Formula  Space group  Case  experiment  Method  Remark  Result
Se2 Si1  No. 164  -  Se2 Si1 (phase not stated): formation enthalpy = -177.6 kJ/mol, or -0.6136 eV/atom (single crystal, 298.15 K, fluorine combustion calorimetry)  BEEF-vdW  doubtful: it relaxed to a cell whose proportions differ from the given one's by over 8%  enthalpy of formation -0.28 eV atom⁻¹
C5H9Br4Hg2NO2  P1  -  -  r²SCAN+D3(BJ)  -  electron band mass 0.87 m0
Fe6 Ge6 U1  No. 191  -  -  PBEsol  -  N(E) within ~0.4 eV of E$_F$ 1.281 states/eV per atom; degree of spin polarisation around E$_F$ -9.74 %; arithmetic mean of the Voigt and Reuss shear moduli 68.96 GPa; Hill Young's modulus E$_H$ 181.2 GPa; C$_{11}$ 264.0 GPa; C$_{12}$ 129.9 GPa
Mo1 Se6 W2  No. 187  pressure: 2 GPa  -  HSE06+D3  -  electron band mass 0.48 m0
Al2 Mg2 S3 Te2  No. 164  -  -  vdW-DF3-opt1  doubtful: it includes the strain energy of another functional's geometry  enthalpy of formation -1.10 eV atom⁻¹
C$_3$H$_9$ClSi  No. 11  [001], [010] shear strain component = +5.4%  -  M08-SO  -  theoretical VBM–CBM gap 9.10 eV
Ba3 Se4 Zn1  No. 167  uniaxially strained by +1.6% along [0001]  -  vdW-DF2  -  theoretical minimum direct energy gap 2.178 eV
Ag3 As1 Se3  No. 161  (0001) plane strained biaxially by +0.75%  unstrained Ag3 As1 Se3 (R3c): a = 11.299, c = 8.759 Å (diffraction)  r2SCAN  -  lattice parameter along the a axis 11.46 Å; lattice constant c 8.858 Å; density 6.290 g cm⁻³; mean nearest-neighbour distance 2.490 Å; min. Ag–1NN distance 2.563 Å; d$_{max}$ from Ag to its first coordination shell 2.840 Å
Cr1 La2 P4 Ru3  No. 115  -  -  TPSS  -  magnetic moment per atom 0.29 μ_B/atom
Cd6 Pb1 S3 Te4  No. 160  -  -  HSE06  -  theoretical VBM–CBM gap 0.62 eV
F4 Nb1  No. 139  -  -  LDA  -  cell volume per atom 12.0 Å3/atom
Nb2Ti3V4  P-3m1  +2% biaxial strain in the (0001) plane  -  PBEsol  -  N(E) within ~0.2 eV of E$_F$ 1.162 states/eV per atom; strain energy 6.559 meV/atom; average in-plane stress (σ$_{xx}$ + σ$_{yy}$)/2 (tensile > 0) 3.651 GPa